B2 ScRu by RPBE -> atomic volume 17.0 Å³/atom [lab value: volume = 16.43 Å³/atom (diffraction)]
calcite-type ZnCO3 by vdW-DF2 -> effective isotropic shear modulus μ 45.3 GPa, E_iso 119 GPa, polycrystalline Poisson's ratio ν 0.316, C11 211 GPa, C12 97.7 GPa, C13 64.5 GPa
β-GaS (P6_3/mmc) by revPBE+D3 (remark: of the electrons alone, at long wavelengths) -> refractive index (RI) 2.58, refractive index anisotropy (Δn) 0.232 [lab value: refractive index = 2.715 (at 633 nm)]
Ca3Al2Si3O12 garnet by BLYP -> low-frequency dielectric constant 10.1 [lab value: static permittivity = 7.6 (grossularite garnet)]
L12 ZrRh3 (Pm-3m) by DFT-HSE06 -> Debye temperature 467 K [lab value: Debye temperature = 436 K (calorimetric)]
NaAsS2 (P2_1/c) by DFT-r2SCAN -> calculated direct band gap 1.50 eV [lab value: band gap = 2.23 eV]
KInSe2 (C2/c), after r2SCAN+rVV10 structural relaxation by G₀W₀@PBE -> calculated direct band gap 2.87 eV [lab value: KInSe2 (C2/c): optical gap = 2.71 eV (at an unstated temperature, from a Tauc plot of absorption, on a film)]
Ga2SnGeS6 (Fdd2) by r2SCANh -> a-axis length 7.207 Å, lattice constant b 45.614 Å, c-axis lattice parameter 11.846 Å [lab value: a = 7.229, b = 45.366, c = 11.607 Å (298 K, diffraction, on the paper's own axes)]
rock-salt CaSe (Fm-3m) by r2SCANh -> a-axis length 5.935 Å [lab value: a = 5.91 Å (host lattice for dilute Eu2+ doping)]
La5Si3 (I4/mcm) by vdW-DF2 -> a-axis length 8.204 Å, c-axis lattice parameter 14.466 Å [lab value: a = 7.953, c = 14.04 Å (Cr5B3 type)]
LiBO2 (P21/c) by HSEsol -> E_f -2.52 eV per atom [lab value: formation enthalpy = -1032.2 kJ/mol (298.15 K)]
CrAs (Pnma) by vdW-DF3-opt2 -> spin moment at the Cr site 1.98 μ_B, spin moment at the As site 0.01 μ_B [lab value: ordered moment = 1.7 μB (orthorhombic MnP-type, powder, for Cr, neutron diffraction)]